Calculated properties

Crystal & Space group & System & experimental value & Method & Remark & Largest on-site spin moment [Bohr magnetons] \\
\hline
FeAlF5 (100) & No. 71 & t_film = 9.0 Å & - & RPBE & - & 3.588 \\
BP & - & substitutional S impurity at the P site in a sheet, substitution level 1/16 & - & HSEsol & - & 0.090 \\
VInB2O6 & No. 148 & - & - & revPBE & - & 1.842 \\
GaVTe4 & P2/m & - & - & HSEsol & - & 1.863 \\
LiCrAsBr & No. 156 & - & - & PBE+U & doubtful: the moment doesn't fit the electron count, so bands are partly filled on this k-mesh & 3.622 \\
β-Mn2V2O7 & C2/m & - & Mn2V2O7 (alpha, triclinic, P-1): ordered moment = 5.19 μB (single crystal, for Mn, 4 K, single-crystal neutron diffraction refinement) & PBE+U & - & 4.517 \\
ReAg2Cl6 & No. 148 & - & - & LDA & - & 0.001 \\
VF2 & P42/mnm & - & - & LDA+U & - & 2.758 \\
Mn2O3 & Ia-3 & - & Mn2O3 (Pbca): ordered moment = 3.5 μB (for Mn, 2 K, neutron powder diffraction) & PBEsol & - & 3.276 \\
MgCoF4 & No. 65 & - & - & PBEsol+U & - & 2.729 \\
tetragonal FeTe & - & nanosheet, 1 ML & - & rev-vdW-DF2 & - & 1.887 \\
FeCoMn2 & F-43m & (110) surface, 4.0 Å film & - & PBEsol & - & 3.623 \\